Computed values

AgCrS2 in R3m, spins alternating (10-10) planes | PBE | net moment 0.00 μB per atom
Ba2BiTaO6 in C2/m, -1.5% biaxial strain in the (100) plane | PBEsol | lattice constant a 10.42 Å | lattice constant b 5.935 Å | lattice constant c 6.012 Å | density 8.222 g/cm³ | mean distance to the nearest neighbour 2.154 Å | shortest distance from Bi to its first shell of neighbours 2.296 Å
NbRuCoAl in No. 99, -2.4% biaxial strain in the (001) plane | r2SCAN | calculated band gap 0.00 eV
Sn₂SSe in No. 38, at 0.5 GPa | HSE06@PBE | calculated band gap 0.81 eV
perovskite-type rubidium niobate in No. 38 | GW (G₀W₀@PBE) | calculated band gap 3.50 eV
wurtzite AlSb in P63mc | PBEsol | calculated smallest direct gap 0.951 eV [experiment: AlSb (zincblende, F-43m): smallest direct gap = 2.22 eV]
In2NSb in P-4m2 | PBEsol | density of states within about 0.2 eV of the Fermi level 0.407 states/eV per atom | mean Fermi velocity 5.347 10⁵ m/s | elastic constant C11 34.28 GPa | elastic constant C12 104.0 GPa | elastic constant C13 67.43 GPa | elastic constant C33 75.10 GPa
SnGeO₄ in No. 65, -1.5% uniaxial strain along [001] | PBEsol | longest distance from Sn to its first shell of neighbours 2.084 Å | mean transverse strain 0.528 %
HfZrN2 in P4/mmm | PBE | volume 11.9 Å³ per atom
NbSiC₂ in No. 186 | PBEsol | energy of formation 0.13 eV per atom
Sc₆InN₇ in No. 166, -1.5% biaxial strain in the (0001) plane | PBEsol | strain normal to the (0001) plane 0.734 %
WMo₃ in No. 12, -1.5% biaxial strain in the (010) plane | r2SCAN | lattice constant a 9.345 Å | lattice constant b 4.522 Å | lattice constant c 6.226 Å | density 12.63 g/cm³ | mean distance to the nearest neighbour 2.695 Å | shortest distance from Mo to its first shell of neighbours 2.694 Å
Cs₂Ba₂Cl₅Br in No. 65 | LDA (remark: doubtful: it includes the strain energy of another functional's geometry) | energy of formation -2.54 eV per atom
matlockite PbFCl | r2SCAN | calculated band gap 3.94 eV [experiment: optical gap = 4.59 eV (single crystal, transmission edge)]
InTe (indium monotelluride) in No. 140 | LDA | volume 30.1 Å³ per atom [experiment: InTe (Fm-3m): volume = 29.22 Å³/atom (diffraction)]
MgI₂ (magnesium iodide) in No. 166 | HSE06@PBE | calculated smallest direct gap 4.628 eV
Sn₂SeTe₃ in No. 156 | rVV10 | density of states within about 0.2 eV of the Fermi level 0.626 states/eV per atom
Mn2BiCl in P-6m2 | LDA | net moment 0.00 μB per atom
GdNi5 in P6/mmm | PBEsol | density 9.514 g/cm³ | mean distance to the nearest neighbour 2.462 Å | lattice constant a 4.824 Å | lattice constant c 3.903 Å | mean distance from the Ni site to its first shell of neighbours 2.402 Å [experiment: density = 9.07 g/cm³ (CaCu5 type, X-ray density from lattice constants), a = 4.91, c = 3.98 Å (Zn5Ca type)]
TiSi₂O₆ in No. 5, -1.5% biaxial strain in the (001) plane | PBE | calculated smallest direct gap 4.245 eV
SiGe in Ama2 | LDA | volume 20.6 Å³ per atom
GaAlP2 in R3m, +3.6% shear strain between [0001] and [1-100] | PBEsol | mean distance to the nearest neighbour 2.292 Å | shortest distance from Al to its first shell of neighbours 2.371 Å | longest distance from Al to its first shell of neighbours 2.508 Å
WC-type zirconium monotelluride | revTPSS | volume 23.6 Å³ per atom [experiment: volume = 23.68 Å³/atom (diffraction)]
TiMoN₂ in No. 187 | PET-OMat-S (machine-learned potential) | elastic constant C44 143.7 GPa | Poisson's ratio (Hill average) 0.269 | longitudinal speed of sound in a polycrystal 8.316 km/s | transverse speed of sound in a polycrystal 4.673 km/s | elastic Debye temperature 723.8 K